| compound | space group | case | method | remark | result | experimental value |
|---|---|---|---|---|---|---|
| PdPt5GeSi5 | Pmm2 | - | PBEsol | - | V/N 14.5 A^3/atom | - |
| Bi₂S₃ (bismuth sulfide) | - | isolated sheet, uniaxial ε = +3% along the shortest lattice translation | PBE+D3 | - | electron effective mass m* 0.15 mₑ | - |
| BaCaTi₂O₆ | P4/mmm, tetragonal | uniaxially strained by -2% along [001] | PBE | - | E_strain 4.224 meV atom⁻¹; uniaxial stress σ (positive in tension) -5.612 GPa | - |
| Y₂InGaO₆ | P6̄m2, hexagonal | - | PBE | - | V/N 13.6 A^3/atom | - |
| PbGe₅C₆ | P3m1, trigonal | - | PET-MAD-S 1.6 (machine-learned potential) | - | formation energy from the elements 0.63 eV atom⁻¹ | - |
| Pd₄SiGe₃ | I4mm, tetragonal | uniaxially strained by -0.8% along [100] | PBE+rVV10L | - | V/N 15.5 A^3/atom | - |
| VCrSe₂ | C2/m, monoclinic | +2% equibiaxial strain in (001) | PBE | - | magnetization M 0.00 Bohr magnetons per atom | - |
| Ruddlesden-Popper strontium orthotitanate | I4/mmm, tetragonal | -0.75% equibiaxial strain in (100) | B3LYP | - | calculated minimum vertical band gap 3.971 eV | - |
| YBr (yttrium monobromide) | P3̄m1, trigonal | - | rVV10 | doubtful: the cell is unstable against strain in DFT | G_Hill 9.75 GPa; modulus of elasticity (Hill average) 26.32 GPa; c11 54.57 GPa; c12 33.02 GPa; c13 12.12 GPa; c33 45.80 GPa | - |
| Sc₂GaN₃ | P3̄m1, trigonal | - | PBE | - | calculated minimum vertical band gap 2.020 eV | - |
| W5Mo | Cmmm | - | MACE-MPA-0 (machine-learned potential) | - | formation energy from the elements 0.00 eV atom⁻¹ | - |
| In₂BAs₃ | P3m1, trigonal | - | PBE | - | K0 58 GPa | - |
| CaSnO2 | P4mm | - | rev-vdW-DF2 | - | electron effective mass m* 0.38 mₑ | - |
| wurtzite aluminum phosphide | P6₃mc, hexagonal | - | SevenNet-l3i5 (machine-learned potential) | - | V/N 20.9 A^3/atom | - |
| MgHg₃Se₄ | Pm, monoclinic | - | PBEsol | without LO-TO splitting | maximum zone-center phonon frequency (no LO-TO splitting) 272 cm^-1 | - |
| L12 Fe₃Pt | Pm3̄m, cubic | uniaxially strained by +2% along [001] | TPSS | - | N(E) within ~0.2 eV of EF 1.044 states/eV per atom; spin polarization around the Fermi energy -54.15 %; largest on-site spin moment 2.658 μ_B | unstrained Fe3Pt (Pm-3m): ordered moment 2.7 μB (for Fe) |
| Sc₄InN₅ | C2/m, monoclinic | - | SevenNet-l3i5+D3(BJ) (machine-learned potential) | - | V/N 11.5 A^3/atom | - |
| LaPd2In | P63/mmc | - | r²SCAN | - | unit-cell edge length a 4.667 Å; lattice constant c 9.388 Å; theoretical density 8.751 g/cm3; mean NN distance 2.860 Å; minimum first-shell distance around Pd 2.790 Å; distance from Pd to its farthest first-shell neighbor 3.246 Å | a = 4.644, c = 9.354 Å (293 K, diffraction) |
| HgInAlTe₄ | I4̄, tetragonal | uniaxially strained by -1.2% along [110] | MACE-MPA-0 (machine-learned potential) | - | E_strain 0.601 meV atom⁻¹; uniaxial stress σ (positive in tension) -0.461 GPa | - |
| GeSi5N8 | Pm | -3.6% biaxial strain in the (001) plane | PBE | - | unit-cell edge length a 7.438 Å; lattice parameter b 2.849 Å; lattice constant c 7.831 Å; theoretical density 3.697 g/cm3; mean NN distance 1.725 Å; minimum first-shell distance around Ge 1.793 Å | - |
| HfTiN₂ | R3m, rhombohedral | - | r2SCAN+rVV10 | doubtful: it includes the strain energy of another functional's geometry | formation energy from the elements -1.73 eV atom⁻¹ | - |
| InMnVO₆ | P4₂nm, tetragonal | - | PBE+U | - | formation energy from the elements -1.96 eV atom⁻¹ | - |
| Cd₄SSe₃ | P4/mmm, tetragonal | - | rev-vdW-DF2 | doubtful | V/N 22.3 A^3/atom | - |
| SrPbZr₂O₆ | P4/mmm, tetragonal | - | PBEsol | doubtful | electron effective mass m* 0.83 mₑ | - |
| GeBi₂Te₄ | R3m, rhombohedral | +3% equibiaxial strain in (0001) | optB88-vdW | - | E_strain 11.04 meV atom⁻¹; average in-plane normal stress (+ tensile, − compressive) 1.649 GPa | - |
| PbSb2O6-type CaSb2O6 | P-31m | - | r²SCAN | - | V/N 13.4 A^3/atom | volume 13.27 Å³/atom (294 K, diffraction) |
| rock-salt NaCl | Fm-3m | - | GW (G0W0@PBE) | - | calculated minimum vertical band gap 8.210 eV | band gap 8.4 eV (rocksalt, 80 K, direct, Γ15(3/2)-Γ1 interband threshold, optical absorption) |
| marcasite-type iron diselenide | Pnnm, orthorhombic | - | PET-MAD-S 1.6 (machine-learned potential) | - | lowest q = 0 optical phonon frequency ν_opt (minus sign if imaginary) 146.9 cm^-1 | - |
| YScN₂ | P4/mmm, tetragonal | uniaxially strained by -4.5% along [100] | PBE | without LO-TO splitting | maximum zone-center phonon frequency (no LO-TO splitting) 508 cm^-1 | - |
| tetragonal germanium dioxide | - | - | HSEsol | - | calculated band gap 3.04 eV | band gap 4.68 eV (rutile) |
| GeSc₂SeTe₃ | Imm2, orthorhombic | - | PBE | doubtful: the gap is so narrow that the bands may be inverted | electron effective mass m* 0.38 mₑ | - |
| Tl₂In₂IClBr₂ | P4mm, tetragonal | uniaxially strained by -3.6% along [110] | HSE06@PBE | - | calculated minimum vertical band gap 1.948 eV | - |